{"compound": "CuFeB2O6", "space_group": "R-3, #148", "method": "r2SCANh", "average volume per atom [Å^3/atom]": 9}
{"compound": "Y4Zr4O5N4I6", "space_group": "P-4m2", "method": "r2SCAN+rVV10", "average volume per atom [Å^3/atom]": 23}
{"compound": "LiCr2N3", "space_group": "Imm2", "method": "GGA-PBEsol", "average volume per atom [Å^3/atom]": 10}
{"compound": "GaFe2YC", "space_group": "Cmcm, #63", "method": "r²SCAN", "average volume per atom [Å^3/atom]": 14}
{"compound": "Hg2Cu2O5", "space_group": "P1, #1", "method": "r2SCAN+rVV10", "average volume per atom [Å^3/atom]": 12}
{"compound": "ZrGdO4", "space_group": "C2/m, #12", "method": "r²SCAN", "average volume per atom [Å^3/atom]": 13}
{"compound": "HfBa2OS3", "space_group": "P4/nmm, #129", "method": "r²SCAN", "average volume per atom [Å^3/atom]": 25}
{"compound": "ordered Ga0.8Al0.2As", "space_group": "I-4m2, #119", "method": "r²SCAN", "average volume per atom [Å^3/atom]": 23}
{"compound": "WAlO5", "space_group": "P-1, #2", "method": "r2SCAN+rVV10", "average volume per atom [Å^3/atom]": 11}
{"compound": "NbCu3O4", "space_group": "I-42m, #121", "method": "r²SCAN", "average volume per atom [Å^3/atom]": 12}
{"compound": "Ta3Sn4YO13", "space_group": "P1, #1", "method": "r²SCAN", "average volume per atom [Å^3/atom]": 15}
{"compound": "Al2RhFe", "space_group": "I4/mmm, #139", "method": "r²SCAN", "average volume per atom [Å^3/atom]": 13}
{"compound": "IrNi", "space_group": "R-3m, #166", "method": "r²SCAN", "average volume per atom [Å^3/atom]": 13}
{"compound": "Sr2InAlO5", "space_group": "Pbcn", "method": "r²SCAN", "average volume per atom [Å^3/atom]": 15}
{"compound": "Mn2PdSi", "space_group": "Fm-3m", "method": "r²SCAN", "average volume per atom [Å^3/atom]": 14}
{"compound": "TiGeRuO6", "space_group": "P2_1/c, #14", "method": "r²SCAN", "average volume per atom [Å^3/atom]": 10}
{"compound": "Ru3O4", "space_group": "C222_1, #20", "method": "r²SCAN", "average volume per atom [Å^3/atom]": 11}
{"compound": "Au3Mn2Sb3", "space_group": "C2/m, #12", "method": "r2SCAN+rVV10", "average volume per atom [Å^3/atom]": 21}
{"compound": "BaZrO2", "space_group": "P4mm", "method": "r²SCAN", "average volume per atom [Å^3/atom]": 20}
{"compound": "SnZrSc2O6", "space_group": "R3, #146", "method": "r²SCAN", "average volume per atom [Å^3/atom]": 13}
{"compound": "CuNbO5C", "space_group": "P4mm, #99", "method": "r2SCAN+rVV10", "average volume per atom [Å^3/atom]": 14}
{"compound": "Co2B", "space_group": "Fddd, #70", "method": "r²SCAN", "average volume per atom [Å^3/atom]": 9, "experiment": "Co2B (I4/mcm): volume = 8.85 Å³/atom (diffraction)"}
{"compound": "CoBr2", "space_group": "Pna2_1, #33", "method": "r2SCAN+rVV10", "average volume per atom [Å^3/atom]": 28}
{"compound": "HfAl2CaO6", "space_group": "Pbca, #61", "method": "r²SCAN", "average volume per atom [Å^3/atom]": 12}